Computed values

| crystal | space group | system | theory | result | measured |
|---|---|---|---|---|---|
| P4O3S3 | #5 | - | MACE-MPA-0+D3(BJ) (machine-learned potential) | G_VRH 9.48 GPa; VRH-averaged elastic modulus E 24.76 GPa; Poisson's ratio ν_H in the Hill approximation 0.306 | - |
| InGaSe2 | P4/mmm | - | MACE-MPA-0 (machine-learned potential) | G_VRH 22.34 GPa; VRH-averaged elastic modulus E 58.12 GPa; single-crystal elastic constant C11 74.88 GPa; single-crystal elastic constant C12 41.44 GPa; single-crystal elastic constant C13 27.22 GPa; single-crystal elastic constant C33 96.77 GPa | - |
| 3R-silver indium oxide | - | - | PBEsol | G_VRH 31.62 GPa; VRH-averaged elastic modulus E 87.42 GPa; single-crystal elastic constant C11 170.6 GPa; single-crystal elastic constant C12 73.18 GPa; single-crystal elastic constant C13 90.61 GPa | - |
| NbCr4C5 | R-3m | - | PET-OMat-S (machine-learned potential) | G_VRH 139.7 GPa; VRH-averaged elastic modulus E 350.5 GPa; single-crystal elastic constant C11 416.6 GPa; single-crystal elastic constant C12 132.2 GPa; single-crystal elastic constant C13 162.7 GPa; single-crystal elastic constant C33 393.9 GPa | - |
| yttrium tantalate | #31 | - | SevenNet-l3i5 (machine-learned potential) | G_VRH 18.42 GPa; VRH-averaged elastic modulus E 52.08 GPa; Poisson's ratio ν_H in the Hill approximation 0.413; longitudinal sound velocity v_l (polycrystalline) 5.504 km s⁻¹; v_t (polycrystal) 2.114 km s⁻¹; θ_D^el 253.2 K | YTaO4 (P2/c): Young's modulus = 182 GPa (film, nanoindentation) |
| SnSiO4 | #65 | keeping the SnGeO4 lattice | PET-OMat-S (machine-learned potential) | G_VRH 89.78 GPa; VRH-averaged elastic modulus E 221.1 GPa | - |
| gallium antimonide | #119 | - | PET-OMat-S (machine-learned potential) | G_VRH 25.51 GPa; VRH-averaged elastic modulus E 65.32 GPa; energy difference ΔE with respect to the wurtzite phase 171.2 meV atom⁻¹ | GaSb (zincblende, F-43m): shear modulus = 35.4 GPa (isotropic polycrystal average), Young's modulus = 88 GPa (isotropic polycrystal average) |
| Ca2HfTeO6 | #12 | - | SevenNet-l3i5 (machine-learned potential) | G_VRH 64.72 GPa; VRH-averaged elastic modulus E 168.1 GPa; Poisson's ratio ν_H in the Hill approximation 0.298; longitudinal sound velocity v_l (polycrystalline) 6.200 km s⁻¹; v_t (polycrystal) 3.323 km s⁻¹; θ_D^el 462.1 K | - |